First-principles data

- Sc₆PtCu₅ (Cmmm), (010) surface, 6.8 Å thick layer: r²SCAN average distance from each atom to its closest neighbor 2.721 Å, vertical distance between the film's topmost and bottommost nuclei 4.577 Å, minimum distance between any two atoms 2.620 Å
- SrHgAs₂O₇ (P1̄): HSE06 cell parameter a 5.845 Å, lattice parameter b 7.339 Å, lattice parameter c 7.557 Å [observed: a = 5.805, b = 7.248, c = 7.524 Å (single crystal, single-crystal X-ray diffraction, on the paper's own axes)]
- Sr₃CaAu₂O₄Cl₂ (Pm): HSE06 cell volume per atom 21.5 A^3/atom
- Ga₄AlN₂P₃ (R3m), (112̄0) surface, 5.4 Å thick layer: r²SCAN E_vac − E_CBM 4.38 eV
- Nb₂Cr₃Al (R3̄m), neutral Al antisite on the Cr site (AlCr), 24-atom cell, chemical potentials of the pure elements: PET-OMat-S (machine-learned potential) formation energy -0.10 eV
- NiSnBi (R-3m), (11-20) surface, 4.2 Å film: HSE06 (remark: doubtful) calculated electronic band gap 0.22 eV
- CaAuP (P6₃/mmc), Si replacing P (SiP), 1/8 substitution: PBEsol substitutional energy 0.58 eV
- Y₈GeAs₄S₃ (R3̄m), neutral B interstitial defect (Bᵢ), 32-atom supercell: PBEsol DOS near E_F (about ±0.4 eV) 0.258 states/eV per atom
- YNi₂B₂C (I4/mmm), (100) surface, 5.3 Å thick layer: PBEsol WF 4.13 eV
- Ru₂CuAl₃, (010) film, ~12 Å slab cut parallel to {110} of the cubic parent structure, with W occupying the outermost Ru sites: PBEsol DOS near E_F (about ±0.2 eV) 0.449 states/eV per atom
- CsCl-type FeSi, Sb replacing Fe (SbFe), 1/16 substitution: rSCAN DOS near E_F (about ±0.4 eV) 0.437 states/eV per atom, spin polarization P close to the Fermi level 48.95 %, total magnetization of the cell 2.952 Bohr magnetons, maximum local spin moment 0.736 Bohr magnetons
- Pt₂AuZn₆ (C2/m), (010) surface, 5.7 Å thick layer: PET-MAD-S 1.6 (machine-learned potential) surface energy γ 1.32 J/m²
- RuIr₂Co (I4/mmm), (100) surface, 3.7 Å thick layer: PBEsol (remark: doubtful: the cells may be in different spin or electronic states, so their differences needn't come from the stated change) spin polarization P close to the Fermi level -11.29 %, maximum local spin moment 1.217 Bohr magnetons
- Ce₂Pd₂Pb (P4/mbm), (100) surface, 11.7 Å thick layer: WC (remark: doubtful: it includes the strain energy of another functional's geometry) surface energy γ 1.39 J/m²
- Y₂Pt₂In (P4/mbm), (100) surface, 15.4 Å thick layer: WC (remark: doubtful) DOS near E_F (about ±0.2 eV) 0.609 states/eV per atom
- Ga₂Al₅N₇ (R3m), C replacing N (CN) (site 1 of 7), 4.76% C doping: PBEsol (remark: doubtful) calculated widest gap in the density of states around E_F 2.389 eV
- Ba₇Al₄Ge₉ (Fmm2), neutral vacancy on the Ge sublattice (VGe) (site 2 of 5), 40-atom cell, chemical potentials of the pure elements: PET-OMat-S (machine-learned potential) formation energy 1.38 eV
- Ba₃Ca (P4/mmm), neutral vacancy on the Ba sublattice (VBa) (next to 12 Ba and 2 Ca), 32-atom simulation cell, Ca-rich chemical potentials: PBEsol formation energy 1.04 eV
- V6AlGe (Pm-3), Ga substituting for Ge, 1 in 4: BEEF-vdW (remark: doubtful: it includes the strain energy of another functional's geometry) substitutional energy 0.61 eV
- YSc2N3 (Pmmn), (100) surface, 6.5 Å film: r2SCAN+SOC (remark: doubtful: it includes the strain energy of another functional's geometry) surface energy γ 2.43 J/m²
- Ba₂SeTe (Pmmn), (010) surface, 16.9 Å thick layer: LDA E_vac − E_CBM 2.92 eV
- Mg₆Sn₅Bi (C2/m): r²SCAN DOS near E_F (about ±0.4 eV) 0.380 states/eV per atom
- Pb₂SeTe (C2/m): HSE06 formation energy per atom -0.52 eV atom⁻¹
- Cs₂MnF₅ (P4/mmm), Mg replacing Mn (MgMn), 1/4 substitution: r2SCAN+rVV10 (remark: not the ground state) total magnetization of the cell 11 Bohr magnetons, maximum local spin moment 3.304 Bohr magnetons